DFT results

## SrCaBr$_{4}$ (P2/c, #13)
optB88-vdW results
volume: 34.6 Å³/atom

## NbB$_{12}$ (Fm$\bar{3}$m, #225)
GGA-PBE results
volume: 7.6 Å³/atom

## lanthanum yttrium oxide (Cm, #8)
r²SCAN results
volume: 15.4 Å³/atom

## manganese selenite (R$\bar{3}$, #148)
r2SCAN+U results
volume: 14.5 Å³/atom
observed: MnSeO3 (P21/c): volume 14.76 Å³/atom (293 K, diffraction)

## Mo4CoSiB2 (I4/mcm)
r²SCAN results
volume: 11.9 Å³/atom

## YbPt (Pnma, #62)
r²SCAN results
volume: 21.7 Å³/atom
observed: volume 20.63 Å³/atom (diffraction)

## tricobalt phosphide (Pnma, #62)
r²SCAN results
volume: 10.8 Å³/atom

## NiCrO(AsO$_{4}$) (C2/c, #15)
r²SCAN results
volume: 11.4 Å³/atom

## KPtTaTe3 (Cmcm)
r²SCAN results
volume: 28.0 Å³/atom

## LiBS$_{2}$O$_{8}$ (C2, #5)
r²SCAN results
volume: 11.6 Å³/atom

## Ho3Pt3PbGe2 (P-62m)
GGA-PBE results
volume: 20.9 Å³/atom

## Cs$_{4}$PtAu$_{2}$ (I$\bar{4}$2d, #122)
r²SCAN results
volume: 42.0 Å³/atom

## phosphoryl fluoride (R3m, #160)
r2SCAN+D4 results
volume: 15.7 Å³/atom

## AgBaLaTe3 (Cmcm)
GGA-PBE results
volume: 35.1 Å³/atom

## Fe$_{3}$Ru$_{2}$F$_{15}$ (P$\bar{1}$, #2)
r2SCAN+rVV10 results
volume: 11.8 Å³/atom

## SmRhO$_{3}$ (Pnma, #62)
GGA-PBE results
volume: 12.1 Å³/atom
observed: volume 11.81 Å³/atom (294 K, diffraction)

## Sr$_{2}$YOsO$_{6}$ (P2$_{1}$/c, #14)
r²SCAN results
volume: 13.8 Å³/atom

## BaPdGe (P2$_{1}$3, #198)
GGA-PBE results
volume: 26.8 Å³/atom

## Ag$_{3}$AsCl$_{6}$ (P2$_{1}$, #4)
r²SCAN results
volume: 25.2 Å³/atom

## FeOCl·2H$_{2}$O (C2/c, #15)
r2SCAN+rVV10 results
volume: 12.5 Å³/atom

## Cu2Sb-type manganese aluminum germanide (P4/nmm, #129)
LDA results
volume: 14.0 Å³/atom
observed: volume 15.15 Å³/atom (diffraction)

## Ruddlesden-Popper Ba$_{2}$RuO$_{4}$
r²SCAN results
volume: 15.3 Å³/atom

## Rb$_{2}$HgF$_{4}$ (Amm2, #38)
HSE results
volume: 19.6 Å³/atom

## Ca4Fe2O7 (C2/m)
r2SCAN+U results
volume: 12.7 Å³/atom

## K2LiIrF6 (Fm-3m)
r²SCAN results
volume: 13.1 Å³/atom

## Fe2OF4 (Amm2)
r2SCAN+U results
volume: 13.4 Å³/atom

## Th$_{2}$AsON (P3m1, #156)
r²SCAN results
volume: 19.9 Å³/atom

## Sc$_{4}$Fe$_{2}$PdHg (R$\bar{3}$m, #166)
r²SCAN results
volume: 17.9 Å³/atom

## Mn$_{4}$CN$_{2}$ (P4/mmm, #123)
r²SCAN results
volume: 9.9 Å³/atom

## MoCrReB$_{6}$ (P3m1, #156)
r²SCAN results
volume: 8.7 Å³/atom

## LiMg$_{2}$AlS$_{4}$ (Pmn2$_{1}$, #31)
r2SCANh results
volume: 21.3 Å³/atom

## MnFe$_{2}$C (Pnma, #62)
r²SCAN results
volume: 9.8 Å³/atom